Computed values

Crystal & Symmetry & Functional & Result & measured \\
\hline
hexachlorobenzene (C6Cl6) & - & HSE06+D3(BJ) & calculated band gap 4.5 eV & - \\
ordered Mg0.25Zn0.75Te & P-43m & evGW@r2SCAN & calculated smallest direct gap 2.755 eV & Mg0.25Zn0.75Te (alloy, F-43m): band gap 2.4 eV (UV-vis-NIR transmittance) \\